First-principles data

triclinic Hg<sub>4</sub>Zn<sub>4</sub>Se<sub>3</sub>S<sub>5</sub> (No. 1) was studied in r²SCAN, where its volume equals 23.7 Å^3/atom.
Within r2SCAN+D3(BJ)-ATM, Zn3Ga3Sb2AsS3 (Cm) is found to have a volume of 23.0 Å^3/atom.
Within HSE06, trigonal SrMg<sub>2</sub>H<sub>6</sub> (No. 162) is found to have a volume of 13.0 Å^3/atom.
Within PET-OMat-S+D3(BJ) (machine-learned potential), K2TiCl2I4 (C2/m) is found to have a volume of 33.9 Å^3/atom.
Within rigid-ion Morse (force field), CaSn2O5 (Cmcm) is found to have a volume of 14.2 Å^3/atom.
tetragonal NbF<sub>4</sub> (No. 139) was studied in r2SCAN+rVV10, where its volume equals 12.9 Å^3/atom.
monoclinic Ag<sub>2</sub>Sb<sub>2</sub>Se<sub>3</sub>S<sub>3</sub> (No. 8) was studied in mBEEF, where its volume equals 24.2 Å^3/atom.
Within mBEEF, orthorhombic CaSn<sub>2</sub>Se<sub>2</sub>S (No. 38) is found to have a volume of 26.4 Å^3/atom.
rhombohedral TiMo<sub>2</sub>Si<sub>2</sub>C<sub>5</sub> (No. 160) was studied in PET-OMAD-S (machine-learned potential), where its volume equals 11.7 Å^3/atom.
Sn4PbS2Se3 (Imm2) (at 2 GPa) was studied in LDA, where its volume equals 24.1 Å^3/atom.
tetragonal Li<sub>3</sub>PO<sub>4</sub> (No. 121) was studied in optB86b-vdW, where its volume equals 9.7 Å^3/atom. When Li3PO4 (Pnma) is measured, the volume is 9.83 Å³/atom (diffraction).
trigonal Cu<sub>3</sub>CdZn<sub>2</sub>O<sub>6</sub> (No. 156) was studied in MACE-MPA-0 (machine-learned potential), where its volume equals 12.7 Å^3/atom.
tetragonal ordered CdS<sub>0.6</sub>Se<sub>0.4</sub> (No. 119) (uniaxially strained by +1% along [001]) was studied in PBEsol, where its volume equals 26.1 Å^3/atom.
tetragonal TiNbCu<sub>2</sub> (No. 123) was studied in PET-OMAD-S (machine-learned potential), where its volume equals 14.0 Å^3/atom.
Within HSE06, tetragonal TiAuGa<sub>2</sub> (No. 123) is found to have a volume of 15.9 Å^3/atom.
Within r²SCAN, hexagonal ZrTa<sub>2</sub>SiC<sub>2</sub> (No. 186) is found to have a volume of 13.5 Å^3/atom.
rhombohedral ordered Sn<sub>0.5</sub>Ge<sub>2.5</sub>C (No. 160) (under biaxial strain of -1.5% in the (0001) plane) was studied in PET-OMAD-S (machine-learned potential), where its volume equals 18.0 Å^3/atom.
Within AM05, tetragonal LiSr<sub>2</sub>AgO<sub>4</sub> (No. 123) (uniaxially strained by +3% along [001]) is found to have a volume of 14.3 Å^3/atom.
Within HSE12s, tetragonal MgBeGe<sub>2</sub>As<sub>4</sub> (No. 82) is found to have a volume of 22.1 Å^3/atom.
Within r²SCAN, tetragonal Cs<sub>2</sub>TiIBr<sub>4</sub>Cl (No. 107) is found to have a volume of 36.5 Å^3/atom.
Ca5Mg3Si4 (P-43m) was studied in HSE06, where its volume equals 26.8 Å^3/atom.
Within AM05, monoclinic HfWTi<sub>2</sub>Si<sub>4</sub> (No. 6) is found to have a volume of 14.7 Å^3/atom.
Within PBEsol0, Sn2Pb3Se2Te3 (R3m) (-2.4% uniaxial strain along [1-100]) is found to have a volume of 30.1 Å^3/atom.
Within MACE-MPA-0 (machine-learned potential), orthorhombic Nb<sub>2</sub>CoSi<sub>2</sub> (No. 71) is found to have a volume of 14.2 Å^3/atom.
HfZr3W4N4 (I4mm) was studied in MACE-MPA-0 (machine-learned potential), where its volume equals 13.5 Å^3/atom.
Within GAM, Cd3HgTe4 (P-43m) is found to have a volume of 38.8 Å^3/atom.
Within optB88-vdW, tetragonal Ir<sub>2</sub>PdGa<sub>3</sub> (No. 123) is found to have a volume of 14.6 Å^3/atom.
Within r²SCAN, CuAu-ordered GaAlN2 (P-4m2) (at 4 GPa) is found to have a volume of 10.7 Å^3/atom.
Ta2O5 (Pmmn) was studied in PET-MAD-S 1.6+D3(BJ) (machine-learned potential), where its volume equals 13.7 Å^3/atom. Measurements on Ta2O5 (Pmmm) find a volume of 12.73 Å³/atom (diffraction).
orthorhombic KH<sub>2</sub>I (No. 59) was studied in HSE06+D3, where its volume equals 29.1 Å^3/atom.
monoclinic Re<sub>3</sub>Al<sub>2</sub>Si<sub>4</sub> (No. 5) was studied in PBEsol, where its volume equals 13.3 Å^3/atom.
Within HSE06, trigonal Au<sub>2</sub>ZrP<sub>2</sub> (No. 164) is found to have a volume of 18.2 Å^3/atom.